First-principles data

DFT-PBE run on delta-MoN in P6_3mc finished: cell parameter a = 5.750 Å, c-axis length = 5.666 Å, crystal density = 9.004 g/cm³, avg. NN distance rNN = 2.149 Å, shortest N nearest-neighbour distance = 2.133 Å, maximum distance from N to its first-shell neighbors = 2.230 Å [lab value: a = 5.725, c = 5.608 Å (hexagonal, N superlattice); MoN (phase not stated): density = 9180 kg/m³]
DFT-PBE run on SnSi3O8 in Pmm2 finished: cell parameter a = 6.216 Å, b = 6.227 Å, c-axis length = 5.683 Å, crystal density = 4.997 g/cm³, avg. NN distance rNN = 1.811 Å, shortest Si nearest-neighbour distance = 1.712 Å
DFT-PBE run on tetragonal NaGdO2 in I4_1/amd finished: cell parameter a = 4.677 Å, c-axis length = 10.63 Å, crystal density = 6.061 g/cm³, avg. NN distance rNN = 2.342 Å [lab value: a = 4.66, c = 10.52 Å (tetragonal α-LiFeO2 structure)]
DFT-PBEsol run on double perovskite Ba2NiWO6 finished: cell parameter a = 8.024 Å, crystal density = 7.884 g/cm³, avg. NN distance rNN = 2.129 Å, shortest Ba nearest-neighbour distance = 2.838 Å, maximum distance from Ba to its first-shell neighbors = 2.838 Å [lab value: a = 8.066 Å (diffraction)]
DFT-PBE run on orthorhombic ordered W0.75Mo0.25O3 in Pmm2, -2.4% biaxial strain parallel to (001) finished: cell parameter a = 5.219 Å, b = 10.44 Å, c-axis length = 4.183 Å, crystal density = 6.113 g/cm³, avg. NN distance rNN = 1.809 Å, shortest W nearest-neighbour distance = 1.747 Å
DFT-PBEsol run on SrTiO3 in Amm2, at 6 GPa finished: cell parameter a = 3.857 Å, b = 5.455 Å, c-axis length = 5.454 Å, crystal density = 5.311 g/cm³, avg. NN distance rNN = 2.085 Å, volume change = -3.111 % [lab value: SrTiO3 (perovskite, Pm-3m) at ambient pressure: density = 5.12 g/cm³ (from unit-cell volume)]
PBE+U run on cubic Gd3Ni6Si2 in Im-3m finished: cell parameter a = 8.826 Å
DFT-PBE run on trigonal ordered Sn0.75Si0.75Ge0.5C in P3m1, under an applied pressure of 5 GPa finished: cell parameter a = 3.297 Å, c-axis length = 20.32 Å, crystal density = 5.499 g/cm³, avg. NN distance rNN = 2.123 Å, shortest Sn nearest-neighbour distance = 2.093 Å, maximum distance from Sn to its first-shell neighbors = 3.297 Å
DFT-PBEsol run on SrGaGeH in P3m1 finished: cell parameter a = 4.214 Å, c-axis length = 4.885 Å, crystal density = 5.106 g/cm³
DFT-PBEsol run on orthorhombic GeSi5 in Imm2, under an applied pressure of 2 GPa finished: cell parameter a = 3.843 Å, b = 11.52 Å, c-axis length = 5.427 Å, crystal density = 2.946 g/cm³, avg. NN distance rNN = 2.342 Å, shortest Ge nearest-neighbour distance = 2.372 Å
PBE+U run on trigonal K2Co2Si2O7 in P-31m finished: cell parameter a = 5.145 Å, c-axis length = 6.656 Å
DFT-PBE run on monoclinic Si6C5Ge in Cm finished: cell parameter a = 14.23 Å, b = 3.172 Å, c-axis length = 6.536 Å, crystal density = 3.483 g/cm³, avg. NN distance rNN = 1.943 Å, interaxial angle β in the conventional cell = 103.3 degrees
DFT-PBEsol run on trigonal ordered Cd0.5Zn0.5O in P3m1, -1.5% biaxial strain parallel to (0001) finished: cell parameter a = 3.335 Å, c-axis length = 17.12 Å, crystal density = 6.339 g/cm³, avg. NN distance rNN = 2.042 Å, shortest Cd nearest-neighbour distance = 2.158 Å, maximum distance from Cd to its first-shell neighbors = 2.193 Å
DFT-PBE run on rhombohedral ordered Sn0.125Si0.875 in R3m, -1% biaxial strain parallel to (0001) finished: cell parameter a = 3.924 Å, c-axis length = 39.21 Å, crystal density = 3.003 g/cm³, avg. NN distance rNN = 2.385 Å, shortest Si nearest-neighbour distance = 2.349 Å, maximum distance from Si to its first-shell neighbors = 2.612 Å
DFT-PBE run on orthorhombic NbReB in Fmmm, +1.5% uniaxial deformation along [001] finished: cell parameter a = 4.820 Å, b = 7.748 Å, c-axis length = 8.128 Å, crystal density = 12.69 g/cm³, avg. NN distance rNN = 2.392 Å, shortest Nb nearest-neighbour distance = 2.441 Å
PBE+D3(BJ) run on α-SnO in P4/nmm finished: cell parameter a = 3.838 Å, c-axis length = 4.746 Å, crystal density = 6.400 g/cm³, avg. NN distance rNN = 2.243 Å, shortest Sn nearest-neighbour distance = 2.243 Å, maximum distance from Sn to its first-shell neighbors = 2.243 Å [lab value: a = 3.79, c = 4.83 Å (romarchite), density = 6.25 g/cm³ (tetragonal, PbO (red) type)]